First-principles data

Task: estimate the r²SCAN and r²SCAN+rVV10 result for rhombohedral Ga$_{2}$HgSe$_{2}$ (space group R$\bar{3}$m).
Answer: electronic permittivity 7.47, ionic permittivity 1.71, refractive index 2.73, birefringence 0.127, reflectance below the gap 0.216 and electronic polarisability 21.5 Å³ per formula unit

Q: What does r²SCAN and r²SCAN+rVV10 give for monoclinic Bi$_{4}$S$_{7}$Sr (space group Cm)?
A: The electronic permittivity is 9.86, the refractive index is 3.14, the birefringence is 0.418, the reflectance below the gap is 0.267, the electronic polarisability is 56.5 Å³ per formula unit and the highest polar longitudinal frequency is 297 cm-1.

Task: estimate the DFT-r2SCAN result for tetragonal CuInS$_{4}$Si (space group I$\bar{4}$).
Answer: electronic permittivity 6.22, ionic permittivity 2.79, refractive index 2.49, birefringence 0.027, reflectance below the gap 0.183 and electronic polarisability 23.1 Å³ per formula unit

Task: estimate the DFT-r2SCAN result for monoclinic AgF$_{2}$O$_{2}$Ta (space group P2$_{1}$/m).
Answer: electronic permittivity 3.53, ionic permittivity 9.86, refractive index 1.88, birefringence 0.231, reflectance below the gap 0.093 and electronic polarisability 9.44 Å³ per formula unit

Q: What does r²SCAN and r²SCAN+rVV10 give for triclinic ZnSb$_{2}$F$_{12}$ (zinc hexafluoroantimonate) (space group P$\bar{1}$)?
A: The electronic permittivity is 2.23, the ionic permittivity is 2.76, the refractive index is 1.49, the birefringence is 0.004, the reflectance below the gap is 0.039 and the electronic polarisability is 13.3 Å³ per formula unit.

Q: What does DFT-r2SCAN give for orthorhombic CsPO$_{2}$F$_{2}$ (cesium difluorophosphate) (space group Pnma)?
A: The electronic permittivity is 2.09, the ionic permittivity is 2.43, the refractive index is 1.45, the birefringence is 0.045, the reflectance below the gap is 0.033 and the electronic polarisability is 7.32 Å³ per formula unit.

Task: estimate the DFT-HSE06 result for Y3AlS6 (space group Cmc21).
Answer: electronic permittivity 5.45, refractive index 2.33, birefringence 0.037, reflectance below the gap 0.160 and electronic polarisability 32.6 Å³ per formula unit

Task: estimate the DFT-HSE06 result for BaMn2(PO4)2 (space group R-3).
Answer: electronic permittivity 3.01, refractive index 1.74, birefringence 0.034, reflectance below the gap 0.072 and electronic polarisability 15.8 Å³ per formula unit

Task: estimate the DFT-HSE06 result for monoclinic Na$_{5}$O$_{6}$Os (space group C2/m).
Answer: electronic permittivity 3.66, refractive index 1.91, birefringence 0.112, reflectance below the gap 0.098 and electronic polarisability 15.9 Å³ per formula unit

Task: estimate the DFT-HSE06 result for orthorhombic FNb$_{2}$O$_{7}$Sb (space group Cmmm).
Answer: electronic permittivity 4.80, refractive index 2.19, birefringence 0.399, reflectance below the gap 0.139 and electronic polarisability 17.6 Å³ per formula unit

Task: estimate the DFT-HSE06 result for orthorhombic NaNb$_{3}$O$_{8}$ (sodium triniobate) (space group Ibam).
Answer: electronic permittivity 5.23, refractive index 2.29, birefringence 0.027, reflectance below the gap 0.153 and electronic polarisability 18.7 Å³ per formula unit

As measured, CuZn2(AsO4)2 (P-1) has a refractive index of 1.795 (at 589 nm, least principal value).
Task: estimate the DFT-HSE06 result for CuZn2(AsO4)2 (space group P-1).
Answer: electronic permittivity 3.33, refractive index 1.82, birefringence 0.104, reflectance below the gap 0.085 and electronic polarisability 16.2 Å³ per formula unit